DFT results

Crystal; Space group; Case; Theory; Remark; Result; observed
Cs2Tl2I3Cl3; R3m; -1% biaxial strain in the (0001) plane; GLLB-SC; -; calculated direct gap E_g,dir 1.365 eV; -
ZrCo3B2; P6/mmm; +1% uniaxial strain along [11-20]; PET-OMAD-S (machine-learned potential); -; volume 10.1 A^3/atom; unstrained ZrCo3B2 (P6/mmm): volume = 10.39 Å³/atom (diffraction)
In5ScN6; Pmm2, #25; lattice fixed to that of In5AlN6; GGA-PBE; -; lowest ω_opt(Γ) (< 0 if imaginary) 56.08 1/cm; -
Mo2Se3Te; Imm2, #44; biaxially strained by -1.5% in the (010) plane; r²SCAN+D3(BJ); doubtful; hole conductivity effective mass (directional harmonic mean) 0.897 m₀; -
Au3Sn; Pm-3m; -; r²SCAN; -; density of states N(E) averaged over approximately E_F ± 0.2 eV 0.345 states/eV per atom; -
CdHg2ZnTe4; Pmm2, #25; -; LAK; doubtful: it includes the strain energy of another functional's geometry; E_f -0.30 eV atom⁻¹; -
GeSSe; P3m1, #156; lattice fixed to that of SnSSe; PBE+D3(BJ); -; "Voigt–Reuss–Hill shear modulus 8.13 GPa; Young's modulus E in the Hill approximation 19.64 GPa; second-order elastic constant C11 61.68 GPa; second-order elastic constant C12 21.03 GPa; second-order elastic constant C13 5.54 GPa; second-order elastic constant C33 1.78 GPa"; -
Al2PAs; R3m, #160; uniaxial [11-20] strain of -1.5%; GFN1-xTB (tight binding); -; lowest ω_opt(Γ) (< 0 if imaginary) 64.35 1/cm; -
K4As3; Cmcm, #63; -; GGA-PBE; -; E_f -0.43 eV atom⁻¹; -
Ga2Al2N3As; Cm, #8; uniaxial [001] strain of +1.5%; GGA-PBE; -; "density of states N(E) averaged over approximately E_F ± 0.2 eV 0.074 states/eV per atom; energy relative to the unstrained structure 1.622 meV atom⁻¹; applied uniaxial stress (σ > 0 for tension) 2.494 GPa"; -
AlB3N3Sb; Pmm2, #25; -; r²SCAN+D3(BJ); -; E_f -0.03 eV atom⁻¹; -
NbWS4; P-6m2, #187; uniaxial [11-20] strain of -1%; GFN1-xTB (tight binding); -; "density of states N(E) averaged over approximately E_F ± 0.2 eV 0.730 states/eV per atom; energy relative to the unstrained structure 0.670 meV atom⁻¹; applied uniaxial stress (σ > 0 for tension) -1.475 GPa"; -